Computed values

Ac2CoScO6 in Fm-3m, cubic was studied in PBEsol, where its energy of formation equals -2.97 eV/atom.
Within r2SCAN+rVV10, RbAuI2 in C2/m, monoclinic is found to have a volume of 39.5 Å³/atom.
Within HSE06, KAl2(BO3)2F in R32, rhombohedral is found to have a calculated band gap of 6.38 eV.
Rb2TaF7 in Pmmn, orthorhombic was studied in r2SCAN, where its volume equals 18.2 Å³/atom.
Within r2SCAN, MgPt2O4 in I41/a, tetragonal (spin polarisation off) is found to have an energy of formation of -1.22 eV/atom.
Mn5Br8 in C2/m (transition: Curie) was studied in r2SCAN+U fit to orders, where its Curie-Weiss temperature by the fit to orders equals -327 K.
Cr(SeO4)F in C2/c was studied in r2SCAN+U, where its largest atomic moment equals 2.40 μB, its magnetisation equals 0.00 T and its lead of parallel spins over the best other order equals -6 meV per magnetic atom.
Within r2SCAN linear response, molybdenum trifluoride in Pnma, orthorhombic (transition: Néel) is found to have a mean-field Néel temperature by linear response of 1310 K, a Curie-Weiss temperature by linear response of -1240 K and a magnon speed by linear response of 51.9 km/s.
Within PBE, Y3Cu4Si4 in Immm, orthorhombic is found to have an energy of formation of -0.65 eV/atom.
Within HSE06, RbBa2Ta3O10 in P4/mmm, tetragonal is found to have a calculated least direct gap of 3.84 eV.
thallium cadmium triiodide in Cmcm, orthorhombic was studied in r2SCAN+rVV10, where its volume equals 36.0 Å³/atom.
La2Mo2Co15 in R-3m, rhombohedral was studied in the learned potential PET-OMATPES, at its own relaxed structure and not DFT's, where its volume in a learned potential, at its own relaxed structure equals 13.45 Å³ per atom, its formation energy in a learned potential, at its own relaxed structures equals 0.041 eV per atom and its energy above rivals in a learned potential, at its own relaxed structures equals 78 meV per atom.
Y3Au3Sb4 in I-43d was studied in r2SCAN+rVV10, where its volume equals 24.0 Å³/atom. Experiment gives it a volume of 23.66 Å³/atom (diffraction).
Within HSE06, CuPN2 in Pna21, orthorhombic is found to have a calculated least direct gap of 3.91 eV.
CaLa3C in R-3m, rhombohedral was studied in r2SCAN+rVV10, where its energy of formation equals -0.10 eV/atom.
Within r2SCAN+U, CaMn2Cl6 in Pnnm is found to have an energy of formation of -1.98 eV/atom.
Within r2SCAN, Cs3Mo5S10Cl3 in P21 is found to have a density of 3.66 g/cm³, an energy above competing phases of 39 meV/atom and a cohesive energy of 4.33 eV/atom.
CsAgO2 in Cmcm was studied in r2SCAN, where its density equals 4.68 g/cm³, its energy above competing phases equals -38 meV/atom and its cohesive energy equals 3.07 eV/atom.
CePt2Sn2 in P21/m, monoclinic was studied in r2SCAN, where its energy of formation equals -0.93 eV/atom.
ScFeAs in Pnma, orthorhombic was studied in r2SCAN, where its energy of formation equals -0.88 eV/atom.
CsHg2F3 in P4/mmm, tetragonal was studied in r2SCAN, where its density equals 7.13 g/cm³, its energy above competing phases equals 137 meV/atom and its cohesive energy equals 2.43 eV/atom.
Within r2SCAN, Mn2ScO5 in Cmcm, orthorhombic is found to have a density of 4.28 g/cm³, an energy above competing phases of 57 meV/atom, a cohesive energy of 5.66 eV/atom and a states at Fermi level of 0.11 per eV per atom.
Within PBE, Rb2NaRhF6 in Fm-3m, cubic is found to have a density of 4.21 g/cm³, an energy above competing phases of -61 meV/atom and a cohesive energy of 3.91 eV/atom. Measurements on it find a density of 4.42 g/cm³ (elpasolite, powder).
Within derived from the RPA on formation and cohesion (on PBEsol's orbitals), zinc thioaluminate in Fd-3m, cubic is found to have a formation energy per S atom by the RPA of -2.20 eV.